compound  symmetry  system  observed  method  remark  result
Hf3GeO8  No. 25  P = 3 GPa  -  DFT-PBEsol  -  calculated band gap 2.1 eV
ordered Sn0.5Ge0.5Se0.25Te0.75  -  two-dimensional crystal, -0.8% in-plane biaxial strain  -  rev-vdW-DF2  doubtful: the gap is so narrow that the bands may be inverted  hole mass (harmonic mean over directions) 0.090 m_e
MoReS4  No. 12  uniaxial [001] strain of +2%, laterally clamped  -  r2SCAN+D3(BJ)  -  mean distance to the nearest neighbour 2.385 Å; shortest distance from S to its first shell of neighbours 2.371 Å; longest distance from S to its first shell of neighbours 2.466 Å
MgAl2TiO6  R-3  -  -  revPBE  -  calculated band gap 3.1 eV
B2 YRh  -  -  volume 19.77 Å³/atom (diffraction)  PET-OMAD-S (machine-learned potential)  -  volume 19 Å³/atom
Sr2HfFeO6  No. 225  biaxial ε_∥ = +1.6%, (001) plane  -  DFT-r2SCAN  doubtful  density of states within about 0.2 eV of the Fermi level 0.145 states/eV per atom; spin polarisation near the Fermi level 99.99 %; largest spin moment on one atom 3.491 μB; energy relative to the unstrained cell -15.19 meV/atom
HgZnS2  Cm  +3% uniaxial strain along [010]  -  DFT (LDA)  -  hole mass (harmonic mean over directions) 0.234 m_e; energy relative to the unstrained cell 3.294 meV/atom; uniaxial stress, positive in tension 1.631 GPa
Pt  No. 225  +2.4% equibiaxial strain in (111), other strain components zero  unstrained Pt (Fm-3m): band gap 0 eV (a metal, no gap)  PBE+SOC  -  calculated band gap 0.0 eV
BN  No. 216  -  band gap 6.4 eV (zincblende, 300 K)  PBE+D3(BJ)  -  calculated band gap 4.6 eV
PbBi2Se4  -  two-dimensional crystal, +3% in-plane uniaxial strain perpendicular to the shortest lattice vector, other dimensions fixed  -  PW91  -  calculated smallest direct gap 1.158 eV
ordered NaBr0.25Cl0.75  No. 221  biaxial ε_∥ = +3%, (001) plane  -  PET-MAD-S 1.6 (machine-learned potential)  -  energy relative to the unstrained cell 7.193 meV/atom; mean in-plane stress, positive in tension 1.518 GPa
Ag5CuSn2  No. 25  -  -  PBE+D3  -  density of states within about 0.2 eV of the Fermi level 0.286 states/eV per atom
FePd  No. 166  -3% equibiaxial strain in (10-10), other strain components zero  -  DFT (LDA)  -  calculated band gap 0.0 eV
TiSiO4  No. 65  biaxial ε_∥ = +3%, (001) plane  -  B3LYP  -  calculated smallest direct gap 3.000 eV
GaTe  -  two-dimensional crystal  -  PBE+D3(BJ)  -  electron affinity 3.4 eV
Al2NP  No. 187  -  -  PBE+D3(BJ)  -  energy of formation 0.0 eV/atom
spinel Ge3N4  -  -  Ge3N4 (phase not stated): formation enthalpy -65.3 kJ/mol (298 K)  SevenNet-l3i5+D3(BJ) (machine-learned potential)  -  energy of formation -0.1 eV/atom
In2AlAsSb2  No. 156  -  -  PET-OMat-S (machine-learned potential)  -  volume 32 Å³/atom
Sn4CSi3  Pmm2  -  -  PET-OMat-S (machine-learned potential)  -  energy of formation 0.4 eV/atom
YAlN2  No. 166  same cell size and shape as ScAlN2  -  DFT-HSE06  -  calculated band gap 1.2 eV
PdAu  No. 166  biaxial ε_∥ = -1%, (10-10) plane  -  DFT-PBEsol  -  lattice constant a 2.836 Å; lattice constant c 13.59 Å; density 16.15 g/cm³; mean distance to the nearest neighbour 2.787 Å; shortest distance from Au to its first shell of neighbours 2.787 Å; longest distance from Au to its first shell of neighbours 2.836 Å
Pd2InGe  No. 31  -  -  DFT-r2SCAN  -  energy of formation -0.5 eV/atom
ordered Sn0.5Ge0.5  No. 186  -  -  DFT (LDA)  -  lowest optical phonon at the zone centre (negative if imaginary) 35.17 cm⁻¹
LiNbO3-type MgSnO3  -  uniaxial strain ε = -1% along [0001]  -  rigid-ion Morse (force field)  -  volume 11 Å³/atom
Sc5Y2N7  No. 166  -  -  PET-OMat-S (machine-learned potential)  -  energy of formation -1.9 eV/atom
delta′-NbN  No. 194  uniaxial strain ε = +1.6% along [0001]  unstrained NbN (cubic, Fm-3m): density 8.47 g/cm³ (298 K); unstrained NbN (δ', P63/mmc): a = 2.97, c = 5.55 Å  DFT-PBEsol  -  lattice constant a 2.948 Å; lattice constant c 5.592 Å; density 8.438 g/cm³; mean distance to the nearest neighbour 2.202 Å; shortest distance from N to its first shell of neighbours 2.202 Å; longest distance from N to its first shell of neighbours 2.202 Å
ordered HgS0.5Te0.5  No. 160  uniaxial strain ε = +0.75% along [11-20]  -  SevenNet-0 (machine-learned potential)  -  energy relative to the unstrained cell 0.115 meV/atom; uniaxial stress, positive in tension 0.152 GPa
BiMn2CoO6  No. 36  -  -  DFT-r2SCAN  -  calculated gap between filled and empty bands at the mesh's k-points, which can be wider than the band gap (0 if under 0.1 eV) 0.26 eV
Mg2CdO3  No. 71  same cell size and shape as Mg2ZnO3  -  DFT-PBE  -  mean distance to the nearest neighbour 2.056 Å; mean distance from the Cd site to its 6 nearest neighbours 2.226 Å
Zn4Sn2SiGeN8  P1  -1% biaxial strain in the (001) plane  -  DFT-PBE  -  lattice constant a 5.298 Å; lattice constant b 5.601 Å; lattice constant c 6.643 Å; density 5.995 g/cm³; mean distance to the nearest neighbour 1.905 Å; shortest distance from Zn to its first shell of neighbours 2.023 Å
BaCuGaP2  I-4m2  -0.5% uniaxial strain along [100]  -  SevenNet-0 (machine-learned potential)  -  energy relative to the unstrained cell 0.120 meV/atom; uniaxial stress, positive in tension -0.375 GPa
MoVSe4  No. 7  same cell size and shape as ZrVSe4  -  DFT-PBE  -  net moment 0.4 μB/atom